First-principles data

Compound, Space group, Case, Method, Remark, Result, measured
ditantalum silicide, "I4/mcm, No. 140", "Mo substituting for Si (Mo_Si), site fraction 1/8", HSE06, -, electronic density of states near the Fermi level (within about 0.4 eV) 0.509 states/eV per atom, -
Sn2GeS2Se4, "C2/m, No. 12", -, LDA, -, calculated largest energy gap near the Fermi level 0.226 eV; calculated electronic gap between occupied and empty levels 0.226 eV, -
SnBi2FeO6, "P2_1/c, No. 14", "(010) slab, 9.0 Å thick", HSE06, -, mean nearest-neighbour (NN) spacing 2.041 angstrom; film thickness (nucleus to nucleus) 8.080 angstrom; minimum distance between any two atoms 1.943 angstrom, -
ZrTi2N, Cmmm, "Hf substituting for Ti, 1 in 18", r2SCAN, -, unit-cell parameter a 4.673 angstrom; b 8.535 angstrom; lattice constant c 3.066 angstrom; average distance from the dopant site to its 2 nearest neighbors 2.150 angstrom; volume change per atom 0.960 %, -
Au6Pd2Sr7Ba, "Fmm2, No. 42", -, MACE-MPA-0 (machine-learned potential), -, isotropic aggregate VS 1.516 km/s; Debye temperature (elastic) 161.6 K, -
AlWO4, "C2/m, No. 12", "Pb substituting for Al (Pb_Al), site fraction 1/6", HSE06, -, calculated largest energy gap near the Fermi level 1.551 eV; calculated electronic gap between occupied and empty levels 1.551 eV; total spin moment ms of the cell 1 μ_B, -
SnMg4Sb, "P4/mmm, No. 123", "neutral Sb vacancy (V_Sb), calculated in a cell of 48 atoms", r2SCAN, -, mean radial shift ⟨Δr⟩ of the defect's first neighbours (negative if inward) -0.396 angstrom; displacement d_max of the most displaced host atom 0.398 angstrom, -
Bi2SSe2, "R3m, No. 160", "nanosheet, 2 ML", optB86b-vdW, -, calculated band gap 0.61 eV, -
FeLaF6, "Fm-3m, No. 225", "(001) slab, 8.5 Å thick", HSE06, -, valence band maximum below the vacuum level 9.61 eV, -
Hf4S7Se, -, nanosheet, r2SCAN, -, E_vac − E_CBM 5.11 eV, -
Ni4Pt2Co, "R3m, No. 160", "(11-20) slab, 6.5 Å thick", LDA, -, net spin moment 0.78 μ_B/atom, -
GaNi3LaB, "P-31m, No. 162", "neutral La vacancy (V_La) (next to 6 B, 2 La and 12 Ni), calculated in a cell of 36 atoms", PBEsol, -, electronic density of states near the Fermi level (within about 0.4 eV) 0.497 states/eV per atom, -
Al8Ga2V, "P-1, No. 2", "(001) slab, 20.8 Å thick", HSE06, -, work function 4.27 eV, -
BaTiN2, P4/nmm, "neutral H interstitial, 32-atom cell, from the pure elements", PBEsol, -, E_f 0.49 eV, -
SnCs2Cl4Br2, "I4/mmm, No. 139", "(100) slab, 3.8 Å thick", r2SCAN, -, valence band maximum below the vacuum level 7.01 eV, -
Zr3Se4Te2, -, "S substituting for Te in a sheet, 16.7% S", TASK, -, E_vac − E_CBM 4.69 eV, -
V4N, Pm-3m, -, MS-PBEl, -, electronic density of states near the Fermi level (within about 0.4 eV) 1.088 states/eV per atom, -
Al8AsP3Sb4, C2, -, SevenNet-0 (machine-learned potential), -, heat of formation -0.36 eV/atom, -
Hf4SSe7, Pm, "neutral Se vacancy (site 3 of 7), 24-atom cell", HSE06+D3(BJ), "doubtful: the moment doesn't fit the electron count, so bands are partly filled on this k-mesh", calculated largest energy gap near the Fermi level 0.412 eV; calculated electronic gap between occupied and empty levels 0.000 eV; total spin moment ms of the cell 1.25 μ_B; maximum site-projected spin moment 0.186 μ_B, -
rubidium iodate, "Pmn2_1, No. 31", "(110) slab, 10.9 Å thick", HISS+SOC, -, calculated band gap 5.13 eV, bulk RbIO3 (R3m): optical gap 4.0 eV (at an unstated temperature)
MgSc2Fe, P4/mmm, "(110) surface, 4.4 Å film", HSEsol, -, net spin moment 0.31 μ_B/atom, -
CoSrTeO5, "C2/c, No. 15", "(110) slab, 10.4 Å thick", PBEsol, -, net spin moment 0.38 μ_B/atom, -
Ta4Zr3C7, "P1, No. 1", -, LDA, -, electronic density of states near the Fermi level (within about 0.4 eV) 0.279 states/eV per atom, -
kesterite-type ZnAg2GeSe4, -, "Sn substituting for Ge (Sn_Ge), site fraction 1/5", PBEsol, -, substitution energy -0.21 eV, -
RuPdF6, "R-3, No. 148", "(10-10) slab, 5.8 Å thick", r2SCAN, doubtful: the gap is so narrow that the bands may be crossed or inverted, calculated band gap 0.11 eV, -
Bi2Ti, -, "film with its surfaces parallel to the (101) planes, ~9 Å thick, outermost Bi replaced by As", PBEsol, -, work function 4.16 eV, -
InGa2Te3, -, "neutral Te vacancy (site 2 of 6) in a sheet, 36-atom cell", r2SCAN, doubtful, valence band maximum below the vacuum level 5.29 eV, -
InGa3P2As2, P3m1, "neutral As vacancy (next to 4 Ga), 32-atom cell", B3PW91, doubtful, total spin moment ms of the cell 0.500 μ_B; maximum site-projected spin moment 0.056 μ_B, -
Mo4NbTa3, "P4/mmm, No. 123", "Hf substituting for Nb (Hf_Nb), site fraction 1/4", PBEsol, -, substitution energy 0.29 eV, -
Sr3SSe2, "P-3m1, No. 164", "neutral S vacancy (V_S), calculated in a cell of 24 atoms", HSE06, -, mean radial shift ⟨Δr⟩ of the defect's first neighbours (negative if inward) 0.013 angstrom; displacement d_max of the most displaced host atom 0.013 angstrom, -
RhZrMg, "Pnma, No. 62", "Pd substituting for Rh (Pd_Rh), site fraction 1/8", r2SCAN, -, substitution energy 0.20 eV, -
Al5Rh4Ta, "P4/mmm, No. 123", "(110) slab, 6.2 Å thick", MACE-MPA-0 (machine-learned potential), -, E_surf 1.89 J m⁻², -